Q: What does r²SCAN give for Cs2B6H6 (Fm-3m)?
A: The theoretical E_gap is 4.57 eV.

Task: estimate the HSE06 result for IrSiS (Pc).
Answer: theoretical E_gap 1.66 eV

Task: estimate the r²SCAN result for Co7Pt (P-6m2).
Answer: theoretical E_gap 0.00 eV

Task: estimate the PBE result for Hg2SI2 (P3m1).
Answer: theoretical E_gap 0.48 eV

Task: estimate the HSE06 result for K2CuBi (Cmcm).
Answer: theoretical E_gap 1.39 eV

Task: estimate the DD-r2SCANH with spin-orbit coupling result for Ba2SrCl6 (Immm).
Answer: theoretical E_gap 8.54 eV

Q: What does rev-vdW-DF2 give for AgAuBr4 (C2/c)?
A: The theoretical E_gap is 0.36 eV.

Task: estimate the r2SCAN+rVV10 result for TlLu2AgSe4 (R-3m).
Answer: theoretical E_gap 1.55 eV

Task: estimate the DD-r2SCANH with spin-orbit coupling result for LaAcCl6 (P-6).
Answer: theoretical E_gap 7.35 eV

Task: estimate the r²SCAN result for Mn2FeNi (P4/mmm).
Answer: theoretical E_gap 0.00 eV

Q: What does evGW0 give for IrTeBr (P63mc)?
A: The theoretical E_gap is 1.91 eV.

Task: estimate the HSE06 result for Cs3OI (P63/mmc).
Answer: theoretical E_gap 2.94 eV

Measurements on Ag3AuTe2 (cubic petzite, I4132) find a band gap of 0.58 eV (powder, 300 K, UV-Vis-NIR diffuse reflectance).
Task: estimate the HSE06 result for Ag3AuTe2 (P-1).
Answer: theoretical E_gap 0.47 eV

Task: estimate the r2SCAN+rVV10 result for InSBr (Pmmn).
Answer: theoretical E_gap 2.19 eV

Q: What does HSE06 give for scheelite-type RbReO4?
A: The theoretical E_gap is 5.82 eV.

Task: estimate the HSE06 result for CdZnS2 (I-42d).
Answer: theoretical E_gap 2.64 eV